compound  symmetry  system  expt.  method  remark  result
Cs2TiTeO6  Fm-3m, #225  -  -  DFT-PBEsol  doubtful: two programs disagree under PBEsol  median energy of the optical transitions 4.412 eV
IrN2  P21/c  +2.4% biaxial strain in the (010) plane  -  hybrid DFT (HSE06)  -  longest distance from N to its first shell of neighbours 1.424 Å; strain normal to the (010) plane -0.635 %
BaPbI  R-3m, #166  -  -  r2SCAN+D3(BJ)  -  volume 43.8 Å³ per atom
BaPt2In  R-3m, #166  -  -  r2SCAN+rVV10  -  formation energy -0.75 eV per atom
Cu2CoSiSe4  Fmm2, #42  -  -  DFT (r2SCAN)  -  largest spin moment on one atom 2.249 μB
MgB2SeS3  Cm, #8  (100) biaxial strain, ε = +0.75%  -  PET-OMat-S+D3(BJ) (machine-learned potential)  -  lowest optical phonon at the zone centre (negative if imaginary) 87.53 cm⁻¹
PdMn7  Fm-3m, #225  -  -  PBEsol+SOC  doubtful: the cells may be in different spin or electronic states, so their differences needn't come from the stated change  net magnetic moment 0.31 μB per atom
Al2BAs3  I-4m2  at 2 GPa  -  rSCAN  -  volume 19.3 Å³ per atom
MgTe  P42/mnm  -  MgTe (P63mc): volume = 32.42 Å³/atom (diffraction)  optB88-vdW  -  volume 35.4 Å³ per atom
half-Heusler TiIrSb  -  [110] axis strained uniaxially by +1.2%  -  DFT-PBEsol  -  volume 19.1 Å³ per atom
PbRuTeO6  P312, #149  -  -  vdW-DF2  -  largest spin moment on one atom 1.443 μB
RbGaC2O6  R-3, #148  -  -  DFT (r2SCAN)  -  mean electron effective mass 1.06 electron masses
Hf4Si2AsPTe4  I-42m, #121  -  -  r2SCAN+D3(BJ)  -  density 8.572 g/cm³; mean distance to the nearest neighbour 2.744 Å; lattice constant a 5.190 Å; lattice constant c 19.94 Å; mean distance from As to its 8 nearest neighbours 2.675 Å; mean distance from P to its 8 nearest neighbours 2.648 Å
NbSe2H  R3m, #160  -  -  r2SCAN+D3(BJ)  -  calculated band gap 1.53 eV
LiIrGa2  Fm-3m  -  -  DFT (LDA)  -  formation energy -0.51 eV per atom
Sc2RuSn  P4/mmm  -  -  DFT-PBEsol  -  formation energy -0.64 eV per atom